Crystal; Symmetry; System; Functional; Remark; Result; experimental value
Rb2AgCrF6; Fm-3m; -; PBE; -; "a 8.762 Å; crystal density 4.391 g/cc; ⟨d_NN⟩ 2.225 Å"; -
ordered TaMoS2.5Se1.5; Pm; -; PBE+D3(BJ); -; "a 5.685 Å; unit cell dimension b 3.281 Å; lattice constant c 12.21 Å; crystal density 6.933 g/cc; ⟨d_NN⟩ 2.453 Å; angle β between the conventional lattice vectors a and c 90.30 deg"; -
CsSrI3; Pm-3m; -; AM05; -; K_0 17 GPa; -
ordered Mg0.25Cd0.5Zn0.25O; P3m1; -; PBE; -; calculated smallest direct gap 0.413 eV; -
InGaSb2; P3m1; -; PBEsol+D3; without LO-TO splitting; ω_max(Γ) 213 cm-1; -
ordered Sc0.5Ga0.5N; Pmc2_1; -; PET-OMat-S (machine-learned potential); -; formation energy from the elements -1.06 eV atom⁻¹; -
hexagonal NbSi2; -; under uniaxial strain of +3% in the [1-100] direction; revPBE; -; D(E) averaged from about 0.2 eV below to about 0.2 eV above E_F 0.374 states/eV per atom; -
KLiSe2; P63/mmc; -; PBEsol; -; "a 4.880 Å; lattice constant c 9.914 Å; crystal density 3.314 g/cc; ⟨d_NN⟩ 2.781 Å"; -
Ga5AlN6; Cm; +4.5% biaxial (100) strain at constant perpendicular cell length; PBE; -; calculated band-gap energy 1.29 eV; -
Hf2ZrSiO8; I-4m2; -; PBE; -; "crystal density 6.824 g/cc; ⟨d_NN⟩ 1.853 Å; a 6.756 Å; lattice constant c 6.443 Å; mean distance d_avg of the 4 nearest atoms from the Zr site 1.939 Å"; -
CaMn2F10; C2; -; PBE+U; -; "a 8.993 Å; unit cell dimension b 6.588 Å; lattice constant c 7.393 Å; angle β between the conventional lattice vectors a and c 115.2 deg"; -
Mg2TaSb3O12; Cmm2; -; MACE-MPA-0 (machine-learned potential); -; "Voigt–Reuss–Hill shear modulus 92.63 GPa; aggregate Young's modulus Y (VRH) 233.5 GPa; isotropic Poisson ratio (VRH) 0.260; isotropic aggregate V_P 6.773 km s⁻¹; aggregate shear-wave velocity V_S 3.856 km s⁻¹; Debye temperature from elastic wave velocities 562.9 K"; -
Sb2S3; -; isolated sheet, uniaxial strain of +2% in the sheet plane, transverse to the shortest primitive vector, no Poisson relaxation; PBEsol; -; IP 5.40 eV; -
GaAlBP3; C222_1; under +1.5% shear between [010] and [001]; PBE; -; electron band mass 0.35 mₑ; -
Bi2Ga2Al2Se9; Pbam; -; mBJ; -; hole effective mass (harmonic mean over directions) 2.246 mₑ; -
GeO2; Pnma; -; PBE; -; V/N 13.1 Å³/atom; GeO2 (P42/mnm): volume = 9.22 Å³/atom (diffraction)